DFT results

As measured, unstrained VO2 (monoclinic) has a band gap of 0.7 eV (semiconducting phase below 68 C). We ran DFT (r2SCAN) on orthorhombic vanadium dioxide [Cmcm] (+0.75% biaxial strain parallel to (001)) and found that its theoretical bandgap energy is 0.00 eV.
Experiment gives BaMgF4 (Cmc21) an optical gap of 9.5 eV (absorption onset from transmission and excitation spectra). When orthorhombic barium magnesium fluoride [Cmcm] is calculated with rev-vdW-DF2, the theoretical bandgap energy is 7.27 eV.
We ran rev-vdW-DF2 on triclinic CuClI [P$\bar{1}$] and found that its theoretical bandgap energy is 0.00 eV.
When orthorhombic SrIrNi [Imma] (uniaxially strained by -0.8% along [100]) is calculated with DFT (PBEsol), the theoretical bandgap energy is 0.00 eV.
When C18H10Cl2N2O4 [P21/c] (at 6 GPa) is calculated with BEEF-vdW (remark: doubtful: a label or description may not fit the structure that was computed), the theoretical bandgap energy is 0.00 eV.
Measurements on Li (phase not stated) find a band gap of 0 eV (a metal, no gap). When hcp Li [P63/mmc] is calculated with GW (G0W0@PBE), the theoretical bandgap energy is 0.00 eV.
When tetragonal Ti$_{2}$TaSn [P4$_{2}$/mmc] (-2% biaxial strain parallel to (001)) is calculated with hybrid DFT (HSE06), the theoretical bandgap energy is 0.00 eV.
When monoclinic NiAl$_{2}$ [C2/m] (-0.75% biaxial strain parallel to (100)) is calculated with DFT (PBEsol), the theoretical bandgap energy is 0.00 eV.
We ran HSE12s on monoclinic C$_{4}$H$_{2}$N$_{2}$Se$_{4}$ [P2$_{1}$/c] (external pressure of 4.5 GPa) and found that its theoretical bandgap energy is 0.00 eV.
When cubic ordered HgS$_{0.25}$Te$_{0.75}$ [P$\bar{4}$3m] is calculated with GAM, the theoretical bandgap energy is 0.00 eV.
We ran B3LYP on tetragonal ScSiGeTaO$_{8}$ [I$\bar{4}$m2] (+2.4% biaxial strain in (001), no Poisson relaxation) and found that its theoretical bandgap energy is 5.51 eV.
When Zr2PdSi2 [C2/m] is calculated with DFT (PBEsol), the theoretical bandgap energy is 0.00 eV.
When cubic Sc$_{3}$GeN [Pm$\bar{3}$m] (external pressure of 6 GPa) is calculated with WC, the theoretical bandgap energy is 0.00 eV.
We ran hybrid DFT (HSE06) on LiZrPdGa [P-43m] (on the lattice of LiZrPdAl) and found that its theoretical bandgap energy is 0.00 eV.
When trigonal HfMoSi$_{2}$C$_{4}$ [P3m1] (at the lattice parameters of TiMoSi$_{2}$C$_{4}$) is calculated with mBEEF, the theoretical bandgap energy is 0.00 eV.
When monoclinic Ba$_{2}$Ca$_{2}$Cd$_{2}$AsPBi$_{2}$ [Cm] is calculated with DFT (PBEsol), the theoretical bandgap energy is 0.21 eV.
When orthorhombic Sr$_{2}$AuIn [Amm2] is calculated with r²SCAN+SOC, the theoretical bandgap energy is 0.00 eV.
We ran PBEsol0 on monoclinic Hg$_{3}$SeTe$_{2}$ [Cc] and found that its theoretical bandgap energy is 0.61 eV.
We ran hybrid DFT (HSE06) on rhombohedral ZnIn$_{2}$GeO$_{6}$ [R3] (-2.4% [0001] uniaxial strain, lateral dimensions fixed) and found that its theoretical bandgap energy is 3.36 eV.
We ran HSE12 on tetragonal Ru$_{2}$CoNiAl$_{4}$ [P4mm] and found that its theoretical bandgap energy is 0.00 eV.
We ran hybrid DFT (HSE06) on monoclinic Cr$_{2}$Ta$_{2}$C$_{3}$ [C2/m] and found that its theoretical bandgap energy is 0.00 eV.
As measured, unstrained AgCrP2S6 (P2/c) has an optical gap of 1.32 eV (300 K, absorption onset from transmission and reflection). We ran hybrid DFT (HSE06) on monoclinic silver chromium thiophosphate [P2/c] (uniaxially strained by -2.4% along [001]) (remark: not the ground state; doubtful: the step to a band edge, which was taken from another method's bands, may not hold here) and found that its theoretical bandgap energy is 2.18 eV.
When orthorhombic Cs$_{2}$PdTe$_{2}$ [Immm] is calculated with hybrid DFT (HSE06), the theoretical bandgap energy is 1.23 eV.
When tetragonal MoRu$_{3}$Si$_{2}$ [P4/mmm] is calculated with HSE12, the theoretical bandgap energy is 0.00 eV.